r2SCAN gives CrTaO4 (Pbcn) a formation energy from the elements of -2.84 eV per atom. r2SCAN predicts that RuPt8 (P4/nmm) has a volumetric mass density of 20.32 g/cm^3, an energy above the convex hull of competing phases of 6 meV atom⁻¹, a cohesive energy per atom of 5.75 eV per atom and a total density of states (TDOS) at E_F of 1.60 per eV per atom. r2SCAN+rVV10 gives the (210) surface of LiNiSb (F-43m) (nonmagnetic calculation) a work function of 4.06 eV. the study of doping limits (r2SCAN, against HSE06's band edges) gives Ca5Cu4AuN5 (P4_2/m) a p-type pinning energy relative to the VBM of -0.12 eV and an n-type Fermi-level pinning position below the conduction band edge of -0.08 eV. r2SCAN predicts that the Vac_Ni^{0} defect in W2NiRu (P4/mmm) has a vacancy-induced change in total magnetic moment of 0.00 Bohr magnetons. r2SCAN predicts that BaCaSiO4 (Pnma) has a formation energy from the elements of -3.28 eV per atom. r2SCAN, against HSE06's band edges predicts that interstitial H in Cu2HgSiSe4 (I-42m) has a defect donor level below the conduction band edge of 0.09 eV, an acceptor level position above E_v of 0.84 eV, a min(E_T − E_V, E_C − E_T) for the deepest defect level of 0.09 eV and a defect formation energy of interstitial hydrogen in the +1 charge state for E_F at the top of the valence band of 1.01 eV. r2SCAN+rVV10 gives SnH6C2P2O6 (P63) a shear modulus of 9 GPa and an E-modulus of 23 GPa. r2SCAN+rVV10 gives La3AlO6 (Cmc2_1) a volumetric mass density of 5.82 g/cm^3, an energy above the convex hull of competing phases of 44 meV atom⁻¹ and a cohesive energy per atom of 7.03 eV per atom. HSE06 gives Sr2GaSbO6 (I4/m) a calculated minimum direct band gap of 3.24 eV and a calculated band gap in the presence of spin-orbit coupling of 3.23 eV. When it is measured, the band gap is 3.83 eV (B-site ordered tetragonal double perovskite, powder, 300 K, diffuse reflectance). r2SCAN gives the (100) surface of SnNb8O21 (P2/c) (alternative termination) an E_surf of 0.94 J/m². a hybrid's calculation of manganese's light (HSE06 ΔSCF on r2SCAN+U's structure, scaled to measurement) predicts that Ca6GeO8 (Fm-3m) has an E_em(Mn²⁺) of 1.99 eV. r2SCAN predicts that Li3CuHgZnSnSiS8 (P1) has a formation energy from the elements of -0.89 eV per atom. r2SCAN gives ScIn7O12 (C2/c) a volumetric mass density of 6.66 g/cm^3, an energy above the convex hull of competing phases of 14 meV atom⁻¹ and a cohesive energy per atom of 4.83 eV per atom. r2SCAN gives Cu3Cd2Ga (P63/mmc) a total magnetic moment per atom of 0.00 μB per atom. r2SCAN+rVV10 gives Ga2AlS4 (R-3m) (nonmagnetic calculation) a volumetric mass density of 3.43 g/cm^3 and a cohesive energy per atom of 4.10 eV per atom. r2SCAN+U predicts that the (001) surface of Cu3Ge2Nb2O12 (C2/m) has an E_surf of 1.02 J/m². HSEsol predicts that MgCdSn2As4 (I-4) has an average volume per atom of 27.2 Å³ per atom. G0W0 with spin-orbit coupling gives Al5O6(AsO4) (P-1) a calculated band gap of 6.80 eV. r2SCAN predicts that YB3O6 (P2_1/c) has a total magnetic moment per atom of 0.00 μB per atom. r2SCAN+U gives tetragonal LaVO4 (I41/amd) an average volume per atom of 15.2 Å³ per atom. Experiment gives LaVO4 (P21/c) a volume of 13.91 Å³/atom (diffraction). r2SCAN gives MgInAlSiO6 (P2_1) a calculated band gap of 4.49 eV. RPBE gives the (0001) surface of InHf2GeTe2 (P6_3/mmc) a DFT-RPBE adsorption energy E_ads of H of 0.38 eV. r2SCAN predicts that VRuPd (P4/nmm) has a formation energy from the elements of -0.16 eV per atom.